Computed values

formula, symmetry, case, functional, remark, result, measured
C2HgN2Te2, "P21/c, #14", -, HSE06+D3, -, V/N 27.1 Å³/atom, -
Ag6CaMg3Sc2, "I4mm, #107", -, GAM, -, DOS within ~0.4 eV of E_F 0.679 states/eV per atom; alloy formation enthalpy from the P4/mmm parent compounds Ca2ScAg3 and Mg2ScAg3 9.503 meV per atom, -
Al3Ni5, "Cmmm, #65", "(010) biaxial strain, ε = +3%", r2SCAN meta-GGA, -, lattice parameter along the a axis 6.787 Å; lattice parameter b 7.139 Å; lattice constant c 3.837 Å; crystal density 6.689 g/cc; mean nearest-neighbour distance 2.447 Å; shortest center-to-vertex distance in the Ni coordination polyhedron 2.429 Å, unstrained Al3Ni5 (Cmmm): density = 6.7 g/cm³
r-boron nitride, -, "ε_biax = +2% in the (0001) plane, all other strains zero", HSE06 hybrid DFT, -, calculated E_g 5.24 eV, "unstrained BN (3-layer polytype, R3m): optical gap = 5.95 eV (8 K, micro-photoluminescence)"
Mg2BiSbO6, R-3, -, HSE06 hybrid DFT, -, calculated E_g 3.85 eV, -
CFeSe2Ta, "P3m1, #156", -, r2SCAN+rVV10, -, V/N 15.7 Å³/atom, -
Mo2RuW3, "P4/mmm, #123", -, DFT (PBEsol), -, single-crystal elastic constant C33 428.4 GPa; single-crystal elastic constant C44 126.3 GPa; ħω_p (directional average) 4.643 eV; Drude plasma frequency for light polarized in the basal plane 4.871 eV; intraband plasma energy for polarisation parallel to the c axis 4.147 eV; mean ρ_0 × λ over crystal directions 8.963 10⁻¹⁶ Ω m², -
Al3PSb2, "I-4m2, #119", -, DFT-LDA, -, calculated lowest direct band-gap energy E_dir 0.771 eV, -
Ca3O4Zn, "Pm, #6", -, rigid-ion Morse (force field), -, shear modulus (VRH average) 19.87 GPa; modulus of elasticity (Hill average) 55.50 GPa; polycrystalline Poisson's ratio ν (Hill average) 0.397; polycrystalline longitudinal elastic wave velocity v_l 5.891 km/s; transverse acoustic velocity v_T in polycrystalline form 2.440 km/s; Debye temperature from elastic constants 329.5 K, -
CsAg2YCl6, R-3, -, DFT (PBEsol), without LO-TO splitting, highest optical phonon frequency at Γ 251 cm^-1, -
TaAuPtNi, I-4m2, -, r2SCAN meta-GGA, -, DOS within ~0.2 eV of E_F 0.668 states/eV per atom; avg. Fermi velocity v_F 2.849 10⁵ m/s; ħω_p (directional average) 3.472 eV; Drude plasma frequency for light polarized in the basal plane 3.909 eV; intraband plasma energy for polarisation parallel to the c axis 2.369 eV; mean ρ_0 × λ over crystal directions 15.22 10⁻¹⁶ Ω m², -
Sr4In6O12Te, I-43m, -, DFT (PBEsol), -, lowest zone-centre optic mode frequency (negative when imaginary) 28.66 cm^-1; n_e − n_o 0.000, -
Hg2Se2SnTe, "Imm2, #44", -, DFT (PBEsol), -, crystal density 7.977 g/cc; mean nearest-neighbour distance 2.737 Å; lattice parameter along the a axis 4.432 Å; lattice parameter b 16.25 Å; lattice constant c 4.657 Å; mean bond length between the Sn site and its 4 nearest neighbours 2.919 Å, -
Ge3S2SeTe3, "R3, #146", -, HISS, -, calculated E_g 0.00 eV, -
As4S3O, P1, -, DFT-LDA, doubtful: it includes the strain energy of another functional's geometry, formation energy per atom -0.25 eV per atom, -
InNZr2 MAX phase, -, [0001] axis strained uniaxially by +0.75%, r2SCAN meta-GGA, without LO-TO splitting, highest optical phonon frequency at Γ 505 cm^-1, -